First-principles data

Q: What does DFT-r2SCAN give for Na5ReO6 (C2/m)?
A: The V/N is 11.8 Å³/atom.
In the lab, it shows a volume of 10.83 Å³/atom (diffraction).

Task: estimate the r²SCAN+U result for VAgCaO<sub>4</sub> (Pnma, orthorhombic).
Answer: V/N 13.9 Å³/atom
In experiments on VAgCaO4 (Pnma), the volume is 13.83 Å³/atom (diffraction).

Q: What does DFT-r2SCAN give for hexagonal InFeO<sub>3</sub>?
A: The V/N is 11.7 Å³/atom.
Experimentally, it has a volume of 11.67 Å³/atom (296 K, diffraction).

Task: estimate the r²SCAN+rVV10 result for Ag<sub>3</sub>AsS<sub>4</sub> (silver thioarsenate) (Pmn2<sub>1</sub>, orthorhombic).
Answer: V/N 21.8 Å³/atom
In experiments on it, the volume is 22.33 Å³/atom (diffraction).

Q: What does DFT-r2SCAN give for Ga<sub>9</sub>Ni<sub>2</sub>Sc<sub>3</sub> (Immm, orthorhombic)?
A: The V/N is 16.0 Å³/atom.

Q: What does PBE0 give for cubic strontium germanate?
A: The V/N is 10.9 Å³/atom.
In the lab, SrGeO3 (C2/c) shows a volume of 15.91 Å³/atom (293 K, diffraction).

Task: estimate the r²SCAN+rVV10 result for AgPN<sub>2</sub> (I-42d, tetragonal).
Answer: V/N 10.9 Å³/atom

Task: estimate the DFT-HSE06 result for ilmenite cadmium metastannate (R-3, rhombohedral).
Answer: V/N 13.0 Å³/atom

Q: What does r²SCAN+U give for Co<sub>2</sub>BaSi<sub>2</sub>O<sub>7</sub> (C2/c, monoclinic)?
A: The V/N is 13.3 Å³/atom.
Experiment gives it a volume of 13.22 Å³/atom (diffraction).

Q: What does r²SCAN+rVV10 give for CuDyBaTe<sub>3</sub> (Cmcm, orthorhombic)?
A: The V/N is 30.7 Å³/atom.

Q: What does DFT-HSE06 give for TaRb<sub>3</sub>O<sub>4</sub> (Pnma, orthorhombic)?
A: The V/N is 22.4 Å³/atom.

Task: estimate the DFT-r2SCAN result for GeSe<sub>2</sub> (germanium diselenide) (I-42d, tetragonal).
Answer: V/N 28.2 Å³/atom